Simulation summary

* tetragonal Fe5WSi4 [P4/mmm]: MACE-MPA-0 (machine-learned potential) volume 10.7 Å³/atom
* tetragonal MnCo2PdNi4 [P-4m2]: PET-OMat-S (machine-learned potential) volume 11.6 Å³/atom
* orthorhombic Nb3HfO8 [Pmmm]: r2SCAN meta-GGA volume 12.0 Å³/atom
* hexagonal FeCo5 [P-62m]: DFT (PBEsol) volume 10.5 Å³/atom
* orthorhombic Cs2NiPo2 [Immm]: DFT (PBEsol) volume 38.0 Å³/atom
* cubic Sn3CdS4 [Pm-3m]: DFT (PBEsol) volume 22.6 Å³/atom
* tetragonal ScHfSn [P4/nmm]: PET-OMat-S (machine-learned potential) volume 23.4 Å³/atom
* rhombohedral TaTiV3W [R3m]: HSE06 hybrid DFT volume 15.2 Å³/atom
* tetragonal ErRuAuSn [I-4m2]: r2SCAN meta-GGA volume 19.1 Å³/atom
* tetragonal Cs2PdH4 [P4_2/mnm]: SevenNet-l3i5 (machine-learned potential) volume 26.2 Å³/atom
* monoclinic Sc6As2PSb3 [C2/m]: MACE-MPA-0 (machine-learned potential) volume 22.6 Å³/atom
* Lu2Ge2O7 [C2/m]: r2SCAN meta-GGA volume 13.7 Å³/atom; vs observed: Lu2Ge2O7 (P41212): volume 12.57 Å³/atom (diffraction)
* orthorhombic CaMg5Cu2 [Immm]: DFT (PBEsol) volume 21.2 Å³/atom
* monoclinic Cd4Zn2S3Te3 [Cm]: DFT (PBEsol) volume 27.0 Å³/atom
* rhombohedral CsRb3Gd4Se8 [R-3m]: DFT (PBEsol) volume 30.7 Å³/atom
* δ-vanadium nitride: GFN1-xTB (tight binding) volume 8.3 Å³/atom; vs observed: volume 8.79 Å³/atom (diffraction)
* orthorhombic Sr3Hg2Ge2 [Immm]: PET-MAD-S 1.6 (machine-learned potential) volume 29.5 Å³/atom
* Ba2Ru2AsP [Imma]: DFT (PBEsol) volume 27.0 Å³/atom
* orthorhombic La3YPtCu3 [Pmm2]: r2SCAN meta-GGA volume 24.3 Å³/atom
* hexagonal Zr5Al [P-62m]: PET-OMAD-S (machine-learned potential) volume 21.2 Å³/atom
* Nb4Ru [C2/m]: r2SCAN meta-GGA volume 17.0 Å³/atom
* monoclinic In2Ga2S5Se [C2]: PET-OMat-S (machine-learned potential) volume 21.5 Å³/atom
* orthorhombic Ti12Mo2FeNi [Cmmm]: DFT (PBEsol) volume 15.3 Å³/atom
* tetragonal zircon bismuth vanadate [I4_1/amd]: HSE06 hybrid DFT volume 14.3 Å³/atom; vs observed: volume 14.63 Å³/atom (diffraction)
* orthorhombic Rb2TlBr3 [Immm]: r2SCAN meta-GGA volume 40.0 Å³/atom
* monoclinic Sc6As2S [C2/m]: SevenNet-l3i5 (machine-learned potential) volume 20.5 Å³/atom
* orthorhombic Ag3AuAl4O8 [Imm2]: r2SCAN meta-GGA volume 11.0 Å³/atom
* trigonal Y2Cu6Al [P-3m1]: DFT (PBEsol) volume 15.6 Å³/atom
* monoclinic Cu3ScIn2O6 [C2/m]: MACE-MPA-0 (machine-learned potential) volume 14.0 Å³/atom
* monoclinic Y4Hf2AsP5 [C2/m]: DFT (PBEsol) volume 20.4 Å³/atom
* cubic ZrBi [P2_13]: DFT (PBEsol) volume 23.8 Å³/atom; vs observed: ZrBi (Cmcm): volume 24.80 Å³/atom (293 K, diffraction)
* monoclinic LaZnIn [C2/m]: MACE-MPA-0 (machine-learned potential) volume 25.6 Å³/atom